Computed values

monoclinic Ag1 Bi1 Cl1 P1 (Pm), under an applied pressure of 1.5 GPa
functional: DFT (LDA)
remark: doubtful
V/N: 21 Å³/atom

monoclinic As2 Ga5 In2 Sb5 (Cm)
functional: PET-OMat-S (machine-learned potential)
V/N: 30 Å³/atom

tetragonal Br1 Cl1 Rb2 (P4/mmm)
functional: PET-OMAD-S (machine-learned potential)
V/N: 32 Å³/atom

monoclinic Ag4 Cu1 In1 Sn2 (Pm), (010) biaxial strain, ε = -3%
functional: DFT-PBEsol
V/N: 19 Å³/atom

Ruddlesden-Popper strontium orthostannate (I4/mmm), (100) biaxial strain, ε = -2.4%
functional: DFT-PBEsol
V/N: 14 Å³/atom

trigonal Fe1 Ni1 Pt1 (P3m1), (0001) biaxial strain, ε = +2%
functional: DFT (LDA)
V/N: 13 Å³/atom

trigonal As1 In3 P1 Sb1 (P3m1)
functional: DFT-PBE
V/N: 31 Å³/atom

PbZnS2 (P-6m2)
functional: rVV10
V/N: 28 Å³/atom

monoclinic Al2 Ga2 Ge1 O8 (C2/m)
functional: DFT-PBE
V/N: 11 Å³/atom

trigonal tellurium
functional: DFT-PBEsol
V/N: 32 Å³/atom
measured: volume 34.00 Å³/atom (diffraction)

monoclinic Ge1 Si1 (Cm)
functional: Tersoff (force field)
V/N: 21 Å³/atom

1T-hafnium diselenide (P-3m1)
functional: PET-OMat-S+D3(BJ) (machine-learned potential)
V/N: 24 Å³/atom